cubic ZrCuGa (#216) / r2SCAN / atomic volume: 17.6 Å^3/atom
RbNbO3 (P4mm) / r2SCAN / modulus of rigidity: 32 GPa / modulus of elasticity in tension: 83 GPa
monoclinic LiZn5Ni24O30 (#12) / r2SCAN+U / modulus of rigidity: 99 GPa / modulus of elasticity in tension: 256 GPa
NaMg2InTe4 (Pmn21) / HSE06 / computed minimum direct band gap: 2.69 eV / computed band gap with SOC: 2.41 eV
monoclinic NaWO3 (#12) / r2SCAN / compression modulus: 185 GPa
trigonal MgSc4N3F (#156) / r2SCAN / mass per unit volume: 3.56 g/cc / energy relative to competing phases: 66 meV atom⁻¹ / cohesive energy per atom: 5.72 eV per atom / D(EF): 0.21 per eV per atom
orthorhombic Ta2Nb3O11Cl2 (#38) / r2SCAN+D4 / mass per unit volume: 5.23 g/cc / energy relative to competing phases: 50 meV atom⁻¹ / D(EF): 0.17 per eV per atom
BiRhO3 (Cmcm) / HSE06 / computed band-gap energy: 2.00 eV; vs measured: BiRhO3 (Pnma): band gap = 1.3 eV (powder, diffuse reflectance)